Task: estimate the r2SCAN result for monoclinic Au7Y3Si4 (space group No. 12).
Answer: G 45 GPa and modulus of elasticity in tension 121 GPa

Task: estimate the r2SCAN+U result for monoclinic FeSeO3F (space group No. 14).
Answer: G 36 GPa and modulus of elasticity in tension 93 GPa

Task: estimate the r2SCAN+U result for CaTi2O4-type Fe3O4.
Answer: G 80 GPa and modulus of elasticity in tension 211 GPa
When Fe3O4 (Fd-3m) is measured, the shear modulus is 55.5 GPa (ultrasonic interferometry in a multi-anvil press). When Fe3O4 (magnetite, Fd-3m) is measured, the Young's modulus is 230.3 GPa (298 K, average value).

Q: What does r2SCAN+rVV10 give for tetragonal BeCu2GeSe4 (space group No. 82)?
A: The G is 37 GPa and the modulus of elasticity in tension is 94 GPa.

Q: What does r2SCAN give for orthorhombic Co2Ba3O7 (space group No. 68)?
A: The G is 54 GPa and the modulus of elasticity in tension is 137 GPa.

Task: estimate the r2SCAN result for orthorhombic HgNi2Eu2 (space group No. 65).
Answer: G 24 GPa and modulus of elasticity in tension 64 GPa

Task: estimate the r2SCAN result for orthorhombic AuRh2La2 (space group No. 65).
Answer: G 17 GPa and modulus of elasticity in tension 47 GPa

Task: estimate the r2SCAN result for tetragonal Pt2ErSi2 (space group No. 129).
Answer: G 31 GPa and modulus of elasticity in tension 87 GPa

Task: estimate the r2SCAN+rVV10 result for monoclinic GeSeS (space group No. 14).
Answer: G 8 GPa and modulus of elasticity in tension 21 GPa

Task: estimate the r2SCAN result for orthorhombic Zn2AuMg (space group No. 63).
Answer: G 17 GPa and modulus of elasticity in tension 47 GPa

Q: What does r2SCAN+rVV10 give for monoclinic Sn7PtAg16Te16Se8 (space group No. 6)?
A: The G is 11 GPa and the modulus of elasticity in tension is 29 GPa.

Q: What does r2SCAN give for tetragonal CdTi2 (space group No. 139)?
A: The G is 39 GPa and the modulus of elasticity in tension is 102 GPa.